Crystal & Symmetry & System & Functional & ε(0) & expt. \\
\hline
tetragonal germanium dioxide & - & +1% [100] uniaxial strain, lateral dimensions fixed & DFT-PBEsol & 14.4 & unstrained GeO2 (P42/mnm): static permittivity 14.5 (single crystal, in the basal plane, infrared reflectance) \\
Pb2AuO2I & R-3m & - & DFT-PBEsol & 20.0 & - \\
GaAl3N4 & P-43m & - & DFT-PBEsol & 8.9 & - \\